Relaxed structures from a DFT study of Pb on Ti's site in BaTiO3 (P4mm)

They can include metastable forms and reference structures, such as a clean host or a free molecule. Learned potentials proposed many of the starting structures, and made any amorphous part.

A periodic cell (Ba12O36PbTi11, charge +1, net moment 1 μB), relaxed in HSE06:
60
Lattice="-3.972 -7.944 -4.1134 3.972 -7.944 4.1134 -7.944 3.972 4.1134" pbc="T T T"
Ti -6.018 -5.987 -2.19
O -2.007 -11.947 -1.997
O -3.985 -9.961 -2.007
O -1.985 -8.079 -1.969
O -5.977 -7.957 -2.001
O -7.932 -5.953 -2.003
O -4.098 -5.96 -1.979
Ba -7.959 -3.986 -0.051
Ba -4.015 -7.976 -0.02
Ba -4.003 -3.947 -0.017
O -2.011 -13.91 0.127
O -1.968 -9.981 0.115
O -5.95 -9.923 0.144
O -9.931 -5.984 0.139
O -5.966 -5.956 0.143
O -1.983 -5.941 0.147
O -5.925 -1.999 0.132
O -1.988 -1.963 0.156
Ti -2.001 -10.058 1.913
Ti -9.956 -6.007 1.942
Ti -6.008 -5.972 1.931
Ti -5.911 -1.995 1.925
Ti -1.98 -1.93 1.946
Ti -6.01 -9.924 1.983
Ti -2.003 -5.822 1.988
Pb -9.939 -1.982 2.039
O -5.919 -11.919 2.086
O -1.995 -11.914 2.112
O 1.978 -11.772 2.137
O -7.948 -9.931 2.088
O -3.883 -9.863 2.089
O -0.016 -9.85 2.099
O -1.977 -7.955 2.115
O -5.945 -7.933 2.099
O 1.996 -7.927 2.124
O -7.921 -5.991 2.105
O -3.904 -6.021 2.12
O -0.038 -6.008 2.116
O -5.909 -3.991 2.111
O -1.992 -3.981 2.115
O -7.822 -1.987 2.13
O -3.958 -1.994 2.122
O -5.929 0.018 2.09
O -5.948 -9.934 4.036
Ba -7.948 -7.956 4.039
Ba -3.99 -7.939 4.097
Ba -0.005 -7.94 4.107
Ba -7.923 -3.993 4.056
Ba -3.976 -3.95 4.085
Ba -0.028 -3.966 4.085
Ba -7.916 0.038 4.068
Ba -3.982 -0.008 4.073
O -1.984 -5.957 4.217
O -5.957 -5.925 4.247
O -5.964 -1.99 4.266
Ti -2.018 -5.958 6.033
Ti -5.984 -5.896 6.04
Ti -5.979 -1.99 6.052
O -3.939 -5.926 6.214
Ba -3.966 -3.974 8.162

A periodic cell (Ba12O36PbTi11, charge +2), relaxed in HSE06 with forces of up to 0.18 eV/Å left:
60
Lattice="-3.972 -7.944 -4.1134 3.972 -7.944 4.1134 -7.944 3.972 4.1134" pbc="T T T"
Ti -6.202 -5.933 -2.108
O -2.013 -11.925 -2.002
O -3.983 -9.939 -1.991
O -2.064 -8.032 -1.954
O -3.297 -7.221 -2.022
O -5.966 -7.909 -1.933
Ba -7.954 -3.951 -0.043
Ba 0.007 -3.898 0.008
O -9.965 -5.992 0.105
O -5.928 -5.933 0.083
O -2.005 -5.908 0.112
Ba -3.978 -3.868 0.071
O -5.917 -1.96 0.124
O -1.913 -13.908 0.223
O -1.984 -9.977 0.174
O -5.966 -9.927 0.174
Ba -4.03 -8.037 0.208
O -1.983 -1.912 0.186
Ti -9.951 -6.093 1.901
Ti -5.933 -5.919 1.916
Ti -5.865 -1.95 1.922
Ti -6.021 -9.969 2
Ti -1.998 -9.903 1.961
Ti -1.958 -5.873 1.987
Ti -1.936 -1.867 1.968
Pb -9.785 -1.772 2.023
O -3.999 -13.84 2.088
O -5.985 -11.914 2.097
O -3.924 -9.983 2.134
O -7.973 -9.911 2.089
O 0.011 -9.837 2.096
O -6.002 -7.873 2.094
O -2.001 -7.947 2.103
O 1.969 -7.902 2.075
O -8.04 -5.88 2.075
O -4 -5.94 2.094
O -0.014 -5.943 2.106
O -5.942 -3.953 2.085
O -1.985 -3.999 2.115
O -3.962 -1.962 2.125
O -5.926 0.051 2.079
O -1.831 -12.002 2.169
O 1.855 -11.704 2.187
O -7.781 -1.973 2.154
Ba -7.988 -7.887 4.004
Ba -3.957 -7.896 3.977
Ba -3.971 -3.934 4.029
O -5.971 -9.868 4.072
Ba -0.019 -7.907 4.053
Ba -7.962 -3.96 4.088
Ba -0.037 -3.938 4.094
Ba -3.963 -0.006 4.095
O -5.999 -5.901 4.202
O -2.003 -5.943 4.189
O -5.955 -1.949 4.254
Ti -2.117 -5.981 6.009
Ti -6.06 -5.843 5.982
Ti -5.971 -1.99 6.02
O -3.976 -5.959 6.152
Ba -4.023 -4.008 8.028

A periodic cell (Ba12O36PbTi11, charge +1, net moment 1 μB), relaxed in HSE06 with forces of up to 0.15 eV/Å left:
60
Lattice="-3.972 -7.944 -4.1134 3.972 -7.944 4.1134 -7.944 3.972 4.1134" pbc="T T T"
Ti -6.183 -5.922 -2.084
O -1.989 -11.948 -1.996
O -3.957 -10.001 -1.996
O -1.937 -8.133 -1.958
O -3.231 -7.508 -2.034
O -7.954 -5.903 -2.013
O -5.924 -7.889 -1.906
Ba -4.001 -11.875 -0.009
Ba -0.048 -7.909 -0.043
Ba -7.971 -3.931 -0.031
Ba -0.031 -3.906 -0.015
O -5.95 -9.917 0.124
O -5.908 -5.917 0.084
Ba -3.965 -3.842 0.087
O -5.928 -1.964 0.123
O -1.885 -13.9 0.246
O -1.964 -9.986 0.184
Ba -4.029 -8.017 0.241
O -2.012 -5.944 0.224
O -1.985 -1.876 0.226
Ti -9.95 -6.115 1.874
Ti -5.954 -5.917 1.928
Ti -5.937 -1.941 1.929
Ti -6.035 -9.968 2.004
Ti -2.003 -9.899 1.975
Ti -1.974 -5.868 2.027
Ti -1.932 -1.865 2.013
Pb -9.963 -1.74 1.999
O -5.96 -11.914 2.066
O -3.908 -9.982 2.114
O 0.016 -9.841 2.103
O -1.996 -7.965 2.141
O -6.001 -7.87 2.079
O 1.954 -7.865 2.078
O -8.008 -5.923 2.053
O -4.014 -5.934 2.133
O 0.001 -5.927 2.134
O -1.997 -3.983 2.138
O -5.962 -3.94 2.083
O -7.854 -1.957 2.096
O -3.975 -1.945 2.128
O -5.951 0.049 2.077
O -1.821 -11.993 2.185
O 2.041 -11.57 2.239
O -5.965 -9.896 3.938
Ba -7.999 -7.886 3.984
Ba -3.981 -7.906 4.012
Ba -3.981 -3.918 4.022
Ba -0.019 -7.907 4.078
Ba -3.96 -0.011 4.083
O -1.99 -5.952 4.195
O -6.025 -5.884 4.17
O -5.999 -1.942 4.222
O -5.996 1.931 4.191
Ti -2.12 -5.963 6.015
Ti -6.078 -5.821 5.961
Ti -6.002 -1.984 5.999
O -3.947 -5.879 6.129
O -4.007 -1.971 6.15
Ba -4.041 -3.991 7.995

A periodic cell (Ba12O36PbTi11, charge +2), relaxed in DD-RSH-CAM with forces of up to 0.12 eV/Å left:
60
Lattice="-3.972 -7.944 -4.1134 3.972 -7.944 4.1134 -7.944 3.972 4.1134" pbc="T T T"
Ti -6.226 -5.928 -2.101
O -2.018 -11.928 -2.004
O -3.986 -9.944 -1.993
O -3.226 -7.241 -2.017
O -2.022 -8.051 -1.949
O -5.97 -7.904 -1.926
Ba -7.959 -3.947 -0.044
O -9.973 -6 0.12
O -5.938 -5.935 0.081
O -1.991 -5.902 0.112
Ba -3.978 -3.86 0.067
O -5.91 -1.959 0.126
O -1.931 -13.909 0.244
O -1.985 -9.98 0.185
O -5.97 -9.926 0.184
Ba -4.031 -8.037 0.199
O -1.984 -1.91 0.204
Ti -9.949 -6.096 1.905
Ti -5.932 -5.923 1.907
Ti -5.863 -1.948 1.913
Ti -6.03 -9.976 2.001
Ti -2 -9.896 1.962
Ti -1.958 -5.866 1.975
Ti -1.934 -1.855 1.976
Pb -9.766 -1.765 2.029
O -4.016 -13.845 2.091
O -5.991 -11.904 2.095
O -3.921 -9.974 2.127
O -7.976 -9.911 2.089
O 0.016 -9.839 2.093
O -2.001 -7.952 2.096
O -5.996 -7.865 2.087
O 1.963 -7.898 2.073
O -8.039 -5.898 2.074
O -4.002 -5.94 2.083
O -0.019 -5.945 2.098
O -5.938 -3.955 2.076
O -1.987 -4.005 2.112
O -3.965 -1.96 2.123
O -5.936 0.05 2.071
O -1.857 -12.01 2.176
O 1.87 -11.701 2.188
O -7.773 -1.974 2.157
Ba -7.994 -7.891 4.005
Ba -3.96 -7.892 3.962
Ba -0.022 -7.906 4.046
Ba -3.974 -3.938 4.026
O -5.964 -9.86 4.07
Ba -7.955 -3.968 4.086
Ba -0.043 -3.936 4.089
Ba -3.97 -0.01 4.099
Ba -7.937 0.082 4.119
O -6.002 -5.896 4.205
O -2.011 -5.945 4.198
O -5.958 -1.952 4.256
Ti -2.116 -5.982 6.007
Ti -6.055 -5.841 5.978
Ti -5.976 -1.987 6.014
O -3.97 -5.951 6.153
Ba -4.03 -4.001 8.041

A periodic cell (Ba12O36PbTi11, charge +1, net moment 1 μB), relaxed in DD-RSH-CAM with forces of up to 0.16 eV/Å left:
60
Lattice="-3.972 -7.944 -4.1134 3.972 -7.944 4.1134 -7.944 3.972 4.1134" pbc="T T T"
Ti -6.204 -5.918 -2.069
O -1.99 -11.956 -2.003
O -3.955 -9.999 -1.991
O -1.903 -8.161 -1.963
O -3.166 -7.519 -2.041
O -7.969 -5.909 -2.012
O -5.93 -7.885 -1.895
Ba -0.055 -7.909 -0.051
Ba -7.977 -3.929 -0.027
Ba -0.038 -3.897 -0.016
O -5.95 -9.913 0.131
O -5.923 -5.922 0.086
Ba -3.961 -3.848 0.08
O -5.921 -1.96 0.129
O -1.968 -9.987 0.199
Ba -4.025 -8.006 0.23
O -1.996 -5.937 0.234
O -1.903 -13.899 0.275
O -1.986 -1.879 0.253
Ti -9.956 -6.126 1.871
Ti -5.959 -5.921 1.922
Ti -5.93 -1.939 1.926
Ti -6.044 -9.971 2.006
Ti -2.001 -9.895 1.979
Ti -1.98 -5.867 2.025
Ti -1.929 -1.86 2.029
Pb -9.933 -1.732 1.986
O -5.967 -11.907 2.064
O -3.905 -9.971 2.105
O 0.024 -9.837 2.097
O -1.996 -7.967 2.141
O -5.998 -7.866 2.07
O 1.953 -7.866 2.073
O -8.007 -5.949 2.05
O -4.02 -5.927 2.133
O 0.001 -5.931 2.13
O -1.998 -3.983 2.144
O -5.961 -3.941 2.077
O -7.842 -1.949 2.091
O -3.976 -1.948 2.126
O -5.96 0.051 2.066
O -1.85 -11.995 2.194
O 2.048 -11.561 2.228
O -5.956 -9.889 3.92
Ba -8.011 -7.895 3.989
Ba -3.982 -7.901 3.997
Ba -3.979 -3.914 4.023
Ba -0.014 -7.912 4.073
Ba -0.033 -3.926 4.098
Ba -3.966 -0.023 4.078
O -1.994 -5.952 4.203
O -6.028 -5.878 4.169
O -6.004 -1.946 4.224
O -6.002 1.92 4.199
Ti -2.117 -5.959 6.013
Ti -6.072 -5.816 5.954
Ti -6.007 -1.985 5.991
O -3.942 -5.872 6.129
O -4.008 -1.972 6.149
Ba -4.055 -3.982 8.016

A periodic cell (Ba12O36PbTi11), relaxed in DD-RSH-CAM with forces of up to 0.14 eV/Å left:
60
Lattice="-3.972 -7.944 -4.1134 3.972 -7.944 4.1134 -7.944 3.972 4.1134" pbc="T T T"
Ti -6.016 -5.962 -2.187
O -1.984 -11.925 -1.991
O -3.976 -9.959 -2.005
O -1.983 -8.071 -1.963
O -5.979 -7.954 -1.997
O -7.942 -5.951 -2.009
O -4.094 -5.955 -1.966
O -1.967 -3.845 -1.961
Ba -7.948 -3.982 -0.073
Ba -4.019 -7.983 -0.009
Ba -4.004 -3.944 -0.019
O -2.005 -13.901 0.137
O -9.927 -5.983 0.144
O -5.934 -1.986 0.135
O -5.962 -9.928 0.155
O -1.974 -9.946 0.151
O -1.985 -5.958 0.153
O -5.975 -5.947 0.152
O -1.981 -1.973 0.164
Ti -2.003 -9.945 1.933
Ti -9.931 -6.003 1.936
Ti -5.977 -5.957 1.933
Ti -5.915 -1.987 1.928
Ti -1.976 -1.979 1.95
Ti -5.976 -9.935 1.986
Ti -1.999 -5.962 1.985
Pb -9.931 -1.987 2.044
O -5.946 -11.935 2.081
O -2.004 -11.9 2.115
O -7.958 -9.932 2.095
O -3.948 -9.92 2.084
O 0.014 -9.902 2.099
O -5.948 -7.928 2.091
O -1.986 -7.933 2.11
O 1.993 -7.934 2.121
O -7.929 -5.982 2.115
O -3.954 -5.965 2.106
O 0 -5.959 2.104
O -5.931 -3.973 2.103
O -1.991 -3.981 2.113
O -7.823 -1.985 2.145
O -3.966 -1.994 2.114
O -5.93 0.014 2.093
O -5.956 -9.934 4.039
Ba -7.953 -7.942 4.047
Ba -3.972 -7.938 4.038
Ba -0.006 -7.941 4.064
Ba -7.918 -4 4.094
Ba -3.966 -3.962 4.068
Ba -0.022 -3.966 4.074
Ba -7.915 0.032 4.094
Ba -3.968 -0.008 4.069
O -1.987 -5.967 4.223
O -5.955 -5.933 4.251
O -5.952 -1.982 4.269
Ti -2.016 -5.964 6.033
Ti -5.982 -5.915 6.04
Ti -5.965 -1.986 6.05
O -3.938 -5.935 6.213
Ba -3.977 -3.98 8.162

A periodic cell (Ba12O36PbTi11, charge -1, net moment 1 μB), relaxed in DD-RSH-CAM with forces of up to 0.13 eV/Å left:
60
Lattice="-3.972 -7.944 -4.1134 3.972 -7.944 4.1134 -7.944 3.972 4.1134" pbc="T T T"
Ti -6.032 -5.925 -2.19
O -1.988 -11.96 -1.983
O -1.999 -8.179 -1.967
O -7.968 -5.969 -1.996
O -4.201 -5.985 -1.949
Ba -7.955 -3.979 -0.081
Ba -4.023 -7.975 -0.015
Ba -3.997 -3.95 -0.026
O -2.018 -13.904 0.119
O -1.969 -9.968 0.146
O -5.954 -9.939 0.097
O -9.94 -6.017 0.111
O -5.919 -2.006 0.102
O -5.998 -5.957 0.154
O -1.99 -5.984 0.237
O -1.987 -1.971 0.168
Ti -2.04 -9.911 1.94
Ti -9.942 -6.024 1.921
Ti -5.99 -5.923 1.941
Ti -5.912 -1.947 1.913
Ti -6.026 -9.889 1.987
Ti -2.026 -5.934 2.023
Pb -9.944 -1.998 2.001
Ti -1.988 -1.952 1.974
O -2.021 -11.923 2.113
O -7.942 -9.937 2.072
O -3.923 -9.927 2.062
O 0.026 -9.896 2.091
O -5.953 -7.965 2.068
O -1.987 -7.981 2.136
O 2 -7.916 2.131
O -7.935 -6.02 2.109
O -3.973 -5.998 2.131
O 0.014 -5.975 2.12
O -5.92 -4.032 2.093
O -2.003 -4.025 2.132
O -0.017 -2.053 2.093
O -7.733 -2.033 2.146
O -3.953 -2.032 2.117
O -5.92 -0.032 2.077
O -2.027 -0.05 2.11
O 2.021 -11.702 2.161
O -5.945 -9.966 3.906
Ba -7.975 -7.935 4.044
Ba -3.99 -7.934 4.04
Ba -0.009 -7.939 4.071
Ba -7.952 -3.991 4.078
Ba -3.98 -3.953 4.077
Ba -0.04 -3.951 4.081
Ba -7.947 0.018 4.083
Ba -3.974 -0.013 4.064
O -1.99 -5.993 4.215
O -5.972 -5.928 4.229
O -5.955 -1.992 4.272
Ti -6.019 -5.91 6.036
Ti -2.029 -5.929 6.038
Ti -6.005 -1.991 6.059
O -3.92 -5.933 6.212
O -1.97 -4.033 6.167
Ba -3.997 -3.986 8.155

A periodic cell (Ba12O36PbTi11, charge -2), relaxed in DD-RSH-CAM with forces of up to 0.12 eV/Å left:
60
Lattice="-3.972 -7.944 -4.1134 3.972 -7.944 4.1134 -7.944 3.972 4.1134" pbc="T T T"
Ti -6.048 -5.92 -2.186
O -1.983 -11.977 -1.971
O -2 -8.247 -1.923
O -4.299 -5.997 -1.867
Ba -7.96 -3.969 -0.083
O -5.942 -9.94 0.022
Ba -4.016 -7.968 -0.023
Ba -3.987 -3.952 -0.025
O -2.009 -13.9 0.109
O -1.949 -9.993 0.145
O -9.94 -6.017 0.099
O -5.921 -2.013 0.084
O -6.038 -5.948 0.162
O -1.985 -1.938 0.175
O -1.983 -6.003 0.287
Ti -2.04 -9.912 1.942
Ti -9.932 -6.034 1.928
Ti -5.984 -5.921 1.945
Ti -5.904 -1.942 1.908
Ti -6.031 -9.881 1.968
O -3.912 -9.915 2.016
O -5.956 -7.961 2.042
Ti -2.02 -5.936 2.044
Pb -9.953 -1.988 1.985
Ti -1.987 -1.944 1.999
O -2.041 -11.913 2.118
O 0.018 -9.882 2.091
O 2.008 -7.89 2.146
O -7.935 -6.039 2.12
O -3.986 -6.014 2.142
O 0.012 -5.975 2.134
O -5.904 -4.044 2.091
O -2.009 -4.032 2.133
O -0.019 -2.072 2.082
O -3.944 -2.043 2.116
O -5.917 -0.031 2.068
O -2.054 -0.047 2.109
O -4.031 1.978 2.126
O 2.046 -11.609 2.224
O -1.99 -7.989 2.15
O -7.662 -2.062 2.19
O -5.898 -10.001 3.777
Ba -7.971 -7.936 4.047
Ba -3.997 -7.94 4.04
Ba -0.004 -7.941 4.076
Ba -7.958 -3.986 4.074
Ba -3.98 -3.952 4.07
Ba -0.036 -3.946 4.077
Ba -7.955 0.019 4.08
Ba -3.975 -0.011 4.06
O -1.995 -6.009 4.21
O -5.976 -5.927 4.218
O -5.944 -1.988 4.281
Ti -6.02 -5.892 6.047
Ti -2.029 -5.921 6.04
O -1.968 -4.037 6.116
Ti -6.003 -1.989 6.07
O -3.916 -5.9 6.212
O -3.972 -1.988 6.163
Ba -3.991 -3.985 8.165

A periodic cell (Ba12O36PbTi11, charge +1, net moment 1 μB), relaxed in DD-RSH-CAM with forces of up to 0.15 eV/Å left:
60
Lattice="-3.972 -7.944 -4.1134 3.972 -7.944 4.1134 -7.944 3.972 4.1134" pbc="T T T"
Ti -6.018 -5.993 -2.193
O -2.005 -11.945 -1.998
O -3.985 -9.955 -2.008
O -1.982 -8.076 -1.964
O -5.977 -7.958 -2.001
O -7.931 -5.956 -2.008
O -4.098 -5.965 -1.979
Ba -7.964 -3.989 -0.057
Ba -4.014 -7.977 -0.014
Ba -4.007 -3.947 -0.023
O -2.013 -13.915 0.135
O -1.967 -9.99 0.124
O -1.979 -5.931 0.147
O -5.924 -2.002 0.136
O -5.952 -9.921 0.157
O -9.932 -5.985 0.154
O -5.965 -5.958 0.153
O -1.988 -1.961 0.167
Ti -2.004 -10.081 1.912
Ti -9.957 -6.003 1.946
Ti -6.003 -5.974 1.932
Ti -5.914 -1.993 1.918
Ti -1.982 -1.927 1.947
Ti -6.01 -9.925 1.987
Ti -2.001 -5.8 1.979
Pb -9.941 -1.987 2.044
O -5.925 -11.922 2.081
O -1.996 -11.925 2.106
O 1.983 -11.774 2.134
O -7.945 -9.932 2.088
O -3.873 -9.871 2.089
O -0.019 -9.858 2.097
O -1.972 -7.954 2.113
O -5.944 -7.932 2.102
O 1.996 -7.928 2.122
O -7.912 -5.989 2.106
O -3.89 -6.014 2.118
O -0.038 -6.002 2.114
O -5.916 -3.989 2.106
O -1.992 -3.972 2.11
O -7.824 -1.988 2.129
O -3.958 -1.99 2.118
O -5.932 0.019 2.088
O -5.946 -9.935 4.042
Ba -7.944 -7.961 4.035
Ba -3.993 -7.937 4.094
Ba -0.005 -7.94 4.104
Ba -7.92 -3.993 4.058
Ba -0.033 -3.965 4.079
Ba -3.983 -3.947 4.082
Ba -7.911 0.043 4.062
Ba -3.988 -0.007 4.074
O -1.984 -5.952 4.217
O -5.958 -5.924 4.255
O -5.965 -1.987 4.276
Ti -2.02 -5.957 6.022
Ti -5.995 -5.898 6.039
Ti -5.984 -1.991 6.053
O -3.938 -5.926 6.208
Ba -3.964 -3.975 8.155
